HSEsol run on cubic TaCo (Pm-3m) (remark: not the ground state) finished: volume = 14.3 A^3/atom
r2SCAN run on GaAl4N2As3 (R3m), +1.5% biaxial strain in the (0001) plane finished: volume = 17.9 A^3/atom
rigid-ion Morse (force field) run on brookite TiO2 (Pbca) finished: lowest ω_opt(Γ) (< 0 if imaginary) = 149.1 cm^-1
HSE06 run on monoclinic SnGe2SSeTe (Cm) (remark: doubtful: it relaxed to a cell whose proportions differ from the given one's by over 8%) finished: hole effective mass (harmonic mean over directions) = 0.282 mₑ, ΔH_mix relative to Ge3SSeTe (Cm) and Sn3SSeTe (Cm) = -2.259 meV per atom
r2SCAN+D3(BJ) run on rhombohedral BaB2GeO6 (R-3), uniaxial [0001] strain of -0.75% finished: strain energy E_s = 0.133 meV per atom, uniaxial stress σ (positive in tension) = -0.509 GPa
r2SCAN run on MgHgO2 (R-3m) finished: C13 = 56.15 GPa, C33 = 438.2 GPa, C44 = 2.60 GPa, Poisson's ratio from the Hill-averaged bulk and shear moduli = 0.381
LDA run on tetragonal CdMgO2 (P4/mmm) (remark: without LO-TO splitting) finished: maximum zone-center phonon frequency (no LO-TO splitting) = 505 cm^-1
MACE-MPA-0 (machine-learned potential) run on monoclinic Nb3VAu4Al4 (C2/m) finished: polycrystalline shear wave velocity = 2.252 km/s, Debye temperature from elastic constants = 296.0 K
vdW-DF-cx run on monoclinic CaH4O2Br2 (C2/m) finished: lowest ω_opt(Γ) (< 0 if imaginary) = 30.49 cm^-1
LDA run on AlB2-type scandium diboride, uniaxial [0001] strain of -1.5% finished: calculated VBM–CBM gap = 0.00 eV [lab value: unstrained ScB2 (P6/mmm): band gap 0 eV (a metal, no gap)]
r2SCAN run on rhombohedral Cd4Zn3S5Te2 (R3m), at p = 4.5 GPa (remark: without LO-TO splitting) finished: maximum zone-center phonon frequency (no LO-TO splitting) = 349 cm^-1
PET-OMat-S (machine-learned potential) run on tetragonal YNiP2 (I-4m2) finished: bulk modulus = 120 GPa
HSE06 run on rhombohedral In4PSb3 (R3m) finished: electronic density of states near the Fermi level (within about 0.2 eV) = 0.028 states/eV per atom
r2SCAN run on CaPtGe (Imm2) finished: maximum distance from Pt to its first-shell neighbors = 2.563 Å
HSE06 run on Co2PtPdSi2 (P4mm), +2.25% uniaxial strain along [110] finished: lowest ω_opt(Γ) (< 0 if imaginary) = 92.06 cm^-1
LDA run on rhombohedral RbK2Cu3AsP (R3m) finished: volume = 22.3 A^3/atom
HSE06 run on trigonal Mg2SiO4 (dimagnesium silicate) (P-3m1), ε_biax = +1.5% in the (0001) plane, all other strains zero finished: calculated lowest direct bandgap = 6.474 eV [lab value: unstrained Mg2SiO4 (forsterite, Pnma): band gap 8.8 eV]
PBEsol run on orthorhombic Al4GaN5 (Immm) finished: lowest ω_opt(Γ) (< 0 if imaginary) = 168.5 cm^-1, average electronic part of the relative permittivity = 5.648, directionally averaged long-wavelength refractive index = 2.377
DSH run on InAl2B2N5 (Imm2) finished: calculated VBM–CBM gap = 4.14 eV
PBEsol run on trigonal Hg4S3Te (P3m1) finished: ΔE_f = -0.15 eV atom⁻¹
LDA run on epsilon-indium(II) selenide, uniaxial [11-20] strain of +1% (remark: without LO-TO splitting) finished: maximum zone-center phonon frequency (no LO-TO splitting) = 230 cm^-1 [lab value: unstrained InSe (P-6m2): highest zone-centre phonon 226 cm⁻¹ (Raman scattering)]
HSE06 run on tetragonal AlB2N3 (I-4m2), ε_biax = +2.25% in the (110) plane, all other strains zero finished: calculated VBM–CBM gap = 4.36 eV
r2SCAN run on CdZn3S2Te2 (Pm) finished: volume = 25.4 A^3/atom
r2SCAN+D3(BJ) run on tetragonal KLi2F3 (I4/mmm) finished: electron effective mass m* = 0.62 mₑ